According to PBEsol+U, zinc-blende cadmium(II) telluride has a volume of 34.3 A^3/atom. Measurements on CdTe (F-43m) find a volume of 34.01 Å³/atom (diffraction).